DFT results

L10 NiCu in P4/mmm, -1.6% (001) biaxial strain; PET-OMat-S (machine-learned potential) (remark: without LO-TO splitting); highest phonon wavenumber at q = 0 (without LO–TO splitting) 281 cm⁻¹
B2 RhAl in Pm-3m, at 3 GPa; PBE (remark: without LO-TO splitting); highest phonon wavenumber at q = 0 (without LO–TO splitting) 287 cm⁻¹
Cu9InSnSb in P4mm; MACE-MPA-0 (machine-learned potential) (remark: without LO-TO splitting); highest phonon wavenumber at q = 0 (without LO–TO splitting) 182 cm⁻¹
Ti3AlSi2 in P6_3/mmc; PET-MAD-S 1.6 (machine-learned potential) (remark: without LO-TO splitting); highest phonon wavenumber at q = 0 (without LO–TO splitting) 454 cm⁻¹
CoAl3 in P4/mmm; PET-OMat-S (machine-learned potential) (remark: without LO-TO splitting); highest phonon wavenumber at q = 0 (without LO–TO splitting) 297 cm⁻¹
Ag2CoSn in Pm; MACE-MPA-0 (machine-learned potential) (remark: without LO-TO splitting); highest phonon wavenumber at q = 0 (without LO–TO splitting) 177 cm⁻¹
HfNb3N4 in P-6m2; MACE-MPA-0 (machine-learned potential) (remark: without LO-TO splitting); highest phonon wavenumber at q = 0 (without LO–TO splitting) 611 cm⁻¹
Ca3SbN in Pm-3m, +2% axial strain along [110] at fixed cross-section; PBEsol (remark: without LO-TO splitting); highest phonon wavenumber at q = 0 (without LO–TO splitting) 322 cm⁻¹
HfAg3 in P6_3/mmc; PBEsol (remark: without LO-TO splitting); highest phonon wavenumber at q = 0 (without LO–TO splitting) 159 cm⁻¹
Mo4S3O5, freestanding sheet; PBEsol (remark: without LO-TO splitting); highest phonon wavenumber at q = 0 (without LO–TO splitting) 663 cm⁻¹
wurtzite AlN in P63mc; PET-OMAD-S (machine-learned potential) (remark: without LO-TO splitting); highest phonon wavenumber at q = 0 (without LO–TO splitting) 712 cm⁻¹ [experiment: AlN (F-43m): highest zone-centre phonon 646 cm⁻¹ (film, infrared spectroscopic ellipsometry)]
HgSe in P3221; PET-OMAD-S (machine-learned potential) (remark: without LO-TO splitting); highest phonon wavenumber at q = 0 (without LO–TO splitting) 214 cm⁻¹ [experiment: HgSe (F-43m): highest zone-centre phonon 133 cm⁻¹ (90 K, Raman scattering)]
CdHgSeTe in P3m1, uniaxially strained by -0.5% along [0001]; PBE+D3(BJ) (remark: without LO-TO splitting); highest phonon wavenumber at q = 0 (without LO–TO splitting) 171 cm⁻¹
rutile SnO2 in P42/mnm, +1.5% uniaxial strain along [100]; SevenNet-l3i5 (machine-learned potential) (remark: without LO-TO splitting); highest phonon wavenumber at q = 0 (without LO–TO splitting) 718 cm⁻¹ [experiment: unstrained SnO2 (rutile, P42/mnm): highest zone-centre phonon 777 cm⁻¹ (single crystal, B2g mode)]
Sn2Hf2S7Se in P3m1; PET-OMat-S+D3(BJ) (machine-learned potential) (remark: without LO-TO splitting); highest phonon wavenumber at q = 0 (without LO–TO splitting) 356 cm⁻¹
KMgScN2 in P-4m2, uniaxially strained by +0.8% along [001]; AM05 (remark: without LO-TO splitting); highest phonon wavenumber at q = 0 (without LO–TO splitting) 507 cm⁻¹
TaMoN in I-4m2; PET-OMAD-S (machine-learned potential) (remark: without LO-TO splitting); highest phonon wavenumber at q = 0 (without LO–TO splitting) 635 cm⁻¹
Ca2SnZrO6 in Fm-3m; PBE (remark: without LO-TO splitting); highest phonon wavenumber at q = 0 (without LO–TO splitting) 839 cm⁻¹
ordered Si0.5Ge0.5 in Pmna, [100], [010] shear strain component = +3%; PW91 (remark: without LO-TO splitting); highest phonon wavenumber at q = 0 (without LO–TO splitting) 476 cm⁻¹ [experiment: Si0.5Ge0.5 (diamond-type random alloy, Fd-3m): highest zone-centre phonon 490 cm⁻¹ (film, 300 K, Raman scattering)]
InF3 in Pm-3m, -3% biaxial strain parallel to (110), zero out-of-plane strain; LDA (remark: doubtful; without LO-TO splitting); highest phonon wavenumber at q = 0 (without LO–TO splitting) 700 cm⁻¹
ordered Ga0.5Sc0.5N in P3m1, lattice fixed to that of GaAlN2; MACE-MPA-0 (machine-learned potential) (remark: without LO-TO splitting); highest phonon wavenumber at q = 0 (without LO–TO splitting) 702 cm⁻¹
beta-CoAl; r2SCAN (remark: without LO-TO splitting); highest phonon wavenumber at q = 0 (without LO–TO splitting) 350 cm⁻¹
WMoS2Se2 in P-6m2, -3.6% (0001) biaxial strain; rev-vdW-DF2 (remark: without LO-TO splitting); highest phonon wavenumber at q = 0 (without LO–TO splitting) 434 cm⁻¹
VNbCN in P-6m2; PBEsol (remark: without LO-TO splitting); highest phonon wavenumber at q = 0 (without LO–TO splitting) 731 cm⁻¹
YPbPTe in P4/mmm; vdW-DF-cx (remark: without LO-TO splitting); highest phonon wavenumber at q = 0 (without LO–TO splitting) 177 cm⁻¹
ZrNBr in Pmmn, lattice fixed to that of ZrNI; PBE+D3(BJ) (remark: without LO-TO splitting); highest phonon wavenumber at q = 0 (without LO–TO splitting) 623 cm⁻¹
SrBi2TiO6 in R32; BLYP (remark: without LO-TO splitting); highest phonon wavenumber at q = 0 (without LO–TO splitting) 689 cm⁻¹
ordered Sc0.8Al0.2N in R-3m; MACE-MPA-0+D3(BJ) (machine-learned potential) (remark: without LO-TO splitting); highest phonon wavenumber at q = 0 (without LO–TO splitting) 688 cm⁻¹
LiGaCl4, sheet; PBE (remark: without LO-TO splitting); highest phonon wavenumber at q = 0 (without LO–TO splitting) 369 cm⁻¹
MgCdSn4O6 in P3m1; CHGNet 0.3.0 (machine-learned potential) (remark: without LO-TO splitting); highest phonon wavenumber at q = 0 (without LO–TO splitting) 476 cm⁻¹
SrCaTi2O6 in I-42m, -3.6% biaxial strain parallel to (001), zero out-of-plane strain; PBEsol (remark: without LO-TO splitting); highest phonon wavenumber at q = 0 (without LO–TO splitting) 886 cm⁻¹
PbZrO3 in Amm2, +1.5% (100) biaxial strain; PET-MAD-S 1.6 (machine-learned potential) (remark: without LO-TO splitting); highest phonon wavenumber at q = 0 (without LO–TO splitting) 547 cm⁻¹